{"formula": "ferroelectric NbLiO3", "sg": "R3c, rhombohedral", "xc": "SevenNet-l3i5+D3(BJ) (machine-learned potential)", "average volume per atom [Å^3/atom]": 11, "experimental value": "volume 10.62 Å³/atom (293 K, diffraction)"}
{"formula": "tetragonal SnGeC6", "sg": "P-42m, tetragonal", "xc": "GGA-PBEsol", "average volume per atom [Å^3/atom]": 10}
{"formula": "rhombohedral Fe17NdSm", "sg": "R3m, rhombohedral", "xc": "GGA-PBE", "average volume per atom [Å^3/atom]": 14}
{"formula": "wurtzite GaAs", "sg": "P63mc", "case": "-2.4% uniaxial strain along [1-100]", "xc": "PBEsol+D3(BJ)", "average volume per atom [Å^3/atom]": 22, "experimental value": "unstrained GaAs (F-43m): volume 22.59 Å³/atom (diffraction)"}